Calculated properties

HSE gives PrPt2 (Fd-3m) a volume of 19.6 Å³ per atom. Measurements on it find a volume of 19.09 Å³/atom (diffraction).
revPBE+D3 gives alpha-Ta2C (P-3m1) a volume of 13.5 Å³ per atom. In experiments on it, the volume is 13.77 Å³/atom (293 K, diffraction).
revPBE predicts that tetragonal sodium tetrahydridoborate (P4₂/nmc, #137) has a volume of 10.1 Å³ per atom.
r2SCAN+rVV10 gives Ca3ZrSi2O9 (P21/c) a volume of 12.9 Å³ per atom. When Ca3ZrSi2O9 (P21/c) is measured, the volume is 13.05 Å³/atom (diffraction).
GGA-PBE predicts that Na7Co2O6 (C2/c) has a volume of 14.7 Å³ per atom. Experiment gives it a volume of 14.47 Å³/atom (diffraction).
rVV10 predicts that CdGdCsSe₃ (Cmcm, #63) has a volume of 32.3 Å³ per atom. Experimentally, it has a volume of 31.48 Å³/atom (153 K, diffraction).
optB86b-vdW predicts that caesium thiocyanate (Pnma, #62) has a volume of 25.6 Å³ per atom. Experiment gives it a volume of 26.31 Å³/atom (diffraction).
r²SCAN gives hcp elemental gadolinium a volume of 34.0 Å³ per atom. In experiments on it, the volume is 33.10 Å³/atom (diffraction).
B3LYP gives CuHo₂BaO₅ (Pnma, #62) a volume of 14.0 Å³ per atom. Experimentally, it has a volume of 13.67 Å³/atom (diffraction).
optB86b-vdW predicts that inverse Heusler CoFe₂Si (F4̄3m, #216) has a volume of 10.8 Å³ per atom.
vdW-DF2 predicts that β-CdTeO3 (Pnma) has a volume of 16.7 Å³ per atom. Experiment gives CdTeO3 (Pnma) a volume of 14.95 Å³/atom (293 K, diffraction).
PET-OMat (a learned potential that was trained on PBE), at its own relaxed structure and not DFT's predicts that GdC2 (I4/mmm) has a volume of 14.6 Å³ per atom.